DFT results

orthorhombic La2NiC in Cmcm
functional: DFT-LDA
net magnetization: 0.0 μ_B/atom

orthorhombic YPdAl
functional: r2SCAN meta-GGA
K_0: 103 GPa

orthorhombic HfNi in Pnma
functional: r2SCAN meta-GGA
formation energy: -0.5 eV per atom
expt.: HfNi (Cmcm): formation enthalpy -96.6 kJ/mol (298 K, direct synthesis calorimetry)

monoclinic Li2(NH3)2AsH in C2, (001) face
functional: band alignment in G0W0 (on r2SCAN's bands)
ionisation potential of the most stable crystal face from one-shot GW: 4.09 eV
E_vac − E_CBM (G_0W_0): 0.39 eV

MnFeSn4 in P4/m
functional: r2SCAN meta-GGA
maximum local moment m_max: 3.58 μB
net magnetization: 0.00 T
magnitude of the spin polarisation of the Fermi-level density of states: 0.00 %
energetic preference for ferromagnetism over the lowest-lying alternative ordering: -53 meV per magnetic atom

Ba4Be3SiO6N2 in C2, (100) surface
functional: band alignment in G0W0 (on r2SCAN's bands)
ionisation potential of the most stable crystal face from one-shot GW: 2.77 eV
E_vac − E_CBM (G_0W_0): -2.12 eV

tetragonal Co2BeZn in P4/mmm, treated as non-magnetic
functional: r2SCAN meta-GGA
crystal density: 8.01 g/cc
cohesive energy per atom: 3.65 eV per atom
N(E_F): 1.351 per eV per atom

NdYB2N4 in P1, (001) surface
functional: r2SCAN meta-GGA
γ_surf: 1.5 J m-2